Mg5Ca3LiP5S in P3m1 by HSE => volume per atom 21.1 Å³ per atom
Gd2Ge2O7 in Fd-3m by r²SCAN => volume per atom 11.4 Å³ per atom; vs experiment: Gd2Ge2O7 (P1): volume = 13.02 Å³/atom (diffraction)
ScBeB in P63/mmc by r²SCAN+rVV10 => volume per atom 11.6 Å³ per atom
ZnCu2SiTe4 in I-4 by HSE => volume per atom 26.9 Å³ per atom